Er2Ti2O7 in Fd-3m was studied in HSE06 (remark: 4f levels left out), where its calculated band gap equals 4.53 eV.
Sc4O4(OH)2S in R-3m was studied in GW (G0W0 from r²SCAN), where its calculated band gap equals 4.18 eV.
alpha-lanthanum metaborate was studied in HSE06, where its calculated band gap equals 7.34 eV.
Rb2WO(O2)F4 in Cmc21 was studied in HSE06, where its calculated band gap equals 5.03 eV.
Within HSEsol, NiV2O6 in Pbcn is found to have a calculated band gap of 3.93 eV.
LiAl5Sb5I in R3m was studied in r²SCAN+rVV10, where its calculated band gap equals 1.14 eV.
Within HSE06, La3Bi5O8I4Cl4 in P4mm is found to have a calculated band gap of 2.18 eV.
ordered Ba0.5Ca0.5O in Pnma was studied in r²SCAN0, where its calculated band gap equals 5.27 eV.
Within HSE06, TlPbCdBr5 in P21/c is found to have a calculated band gap of 3.09 eV.
alpha-YDS in P-1 was studied in HSE06, where its calculated band gap equals 6.54 eV.
BaIn2Te4 in Cccm was studied in HSE06, where its calculated band gap equals 1.66 eV.
NaZn5V5O17(SO4) in P1 was studied in r²SCANh, where its calculated band gap equals 3.77 eV.
Pb4ZrTi3O12 (PZT 25/75) in I4mm (start: r²SCAN) was studied in GW (G0W0 from r²SCAN), where its calculated band gap equals 3.80 eV.
Within HSE06, Ti3Au4Sn4 in I-42m is found to have a calculated band gap of 0.60 eV.
Ca24Mg7AuO32 in C2/m was studied in PBE0, where its calculated band gap equals 3.00 eV.
Within GW (G0W0 from r²SCAN), CaHgF4 in P4/mmm (start: r²SCAN) is found to have a calculated band gap of 5.76 eV.
Within evGW0, (N2)(N2O4) in P21/c is found to have a calculated band gap of 7.62 eV.
When Zn2PN3 (Cmc21) is measured, the optical gap is 3.7 eV (at an unstated temperature, by diffuse reflectance spectroscopy, on a powder). wurtzite-derived Zn2PN3 was studied in r²SCANh, where its calculated band gap equals 3.99 eV.
Within r2SCAN, Hg2Al2Hf9N6 in P-3m1 is found to have a calculated band gap of 0.00 eV.
In experiments on Mg2Sn (Fm-3m), the band gap is 0.35 eV (antifluorite). cubic magnesium stannide was studied in HSE06, where its calculated band gap equals 0.22 eV.
pyrochlore-type Pm2Zr2O7 was studied in HSE06 (remark: 4f levels left out), where its calculated band gap equals 4.96 eV.
CsKAgTeBr in Cmc21 was studied in DD-RSH-CAM with spin-orbit coupling, where its calculated band gap equals 2.34 eV.
HgAl2S4 in I-4 was studied in HSE06, where its calculated band gap equals 3.14 eV.
Within r2SCAN, CaTi4O6 in Cmcm is found to have a calculated band gap of 0.00 eV.